Simulation summary

ScAu3O6 (P-1), P substituting for O (site 2 of 3), 5.56% P
functional: HSE06 hybrid DFT
calculated max. energy gap near EF: 1.495 eV
calculated electronic gap between occupied and empty levels: 1.495 eV
total spin moment per cell: 1 μB
maximum local spin moment: 0.418 μB

Cd1 Hg2 Te3 (#9)
functional: HSE06 hybrid DFT
calculated max. energy gap near EF: 0.417 eV
calculated electronic gap between occupied and empty levels: 0.417 eV

δ-GaSe (P63mc), Te substituting for Se (site 3 of 4), 1 in 24
functional: HSE06+D3(BJ)
calculated max. energy gap near EF: 1.672 eV
calculated electronic gap between occupied and empty levels: 1.672 eV
observed: GaSe (P63mc): band gap 2.3 eV (film, 3 layers, 77 K, scanning tunnelling spectroscopy)

wurtz-stannite Cu₂CdSiS₄, O(S) center (site 1 of 3), on 1 of 16 sublattice sites
functional: HSE06 hybrid DFT
calculated max. energy gap near EF: 2.300 eV
calculated electronic gap between occupied and empty levels: 2.300 eV
observed: undoped Cu2CdSiS4 (wurtz-stannite, Pmn21): band gap 2.45 eV (300 K, indirect)

Ca1 Cr1 F5 (#15), O(F) center (site 2 of 3), on 1 of 20 sublattice sites
functional: r²SCAN+rVV10
calculated max. energy gap near EF: 1.125 eV
calculated electronic gap between occupied and empty levels: 1.125 eV

wurtzite-derived BeSiN₂, Ni(Si) center, on 1 of 8 sublattice sites
functional: HSE06 hybrid DFT
calculated max. energy gap near EF: 3.342 eV
calculated electronic gap between occupied and empty levels: 1.071 eV
total spin moment per cell: 2 μB
maximum local spin moment: 1.416 μB

α-NiMoO4 (C2/m), Se substituting for Mo (site 2 of 2), 1 in 4
functional: DD-PBE0
calculated max. energy gap near EF: 2.866 eV
calculated electronic gap between occupied and empty levels: 2.866 eV
total spin moment per cell: 8 μB
maximum local spin moment: 1.695 μB
observed: undoped NiMoO4 (monoclinic alpha-NiMoO4, C2/m): band gap 2.35 eV (powder, UV-Vis absorption)

Au1 P5 Sr8 (#82), V(P)× center (site 1 of 2), periodic cell with 28 atoms
functional: HSE06 hybrid DFT
remark: doubtful
calculated max. energy gap near EF: 0.753 eV

trirutile Ta₂VO₆, Li(Ta) center, on 1 of 8 sublattice sites
functional: HSE06 hybrid DFT
remark: not the ground state; doubtful
calculated max. energy gap near EF: 1.781 eV

Cd2 S5 Se3 Zn6 (#156)
functional: MN12-SX
calculated max. energy gap near EF: 1.774 eV
calculated electronic gap between occupied and empty levels: 1.774 eV

chalcopyrite AgGaTe₂
functional: HSE06 hybrid DFT
calculated max. energy gap near EF: 1.178 eV
calculated electronic gap between occupied and empty levels: 1.178 eV
observed: band gap 1.35 eV (chalcopyrite)

Y2S2Se (Immm)
functional: HISS
calculated max. energy gap near EF: 3.273 eV
calculated electronic gap between occupied and empty levels: 3.273 eV

N1 Na5 O4 W1 (#36), P(N) center, on 1 of 4 sublattice sites
functional: HSE06 hybrid DFT
calculated max. energy gap near EF: 3.701 eV
calculated electronic gap between occupied and empty levels: 3.701 eV

Br1 Cl2 I1 Nb1 (#71)
functional: vdW-DF-cx
calculated max. energy gap near EF: 0.981 eV
calculated electronic gap between occupied and empty levels: 0.981 eV

Br1 I1 Pb1 (#62)
functional: DFT-LDA
calculated max. energy gap near EF: 2.432 eV
calculated electronic gap between occupied and empty levels: 2.432 eV

Mo1 Te2 (#187), As(Te) center (site 2 of 3), x_As = 4.17%
functional: HSE06 hybrid DFT
remark: doubtful
calculated max. energy gap near EF: 0.853 eV
total spin moment per cell: 0.500 μB
maximum local spin moment: 0.132 μB
observed: undoped Mo1 Te2 (P63/mmc): band gap 1.0 eV (indirect, bulk)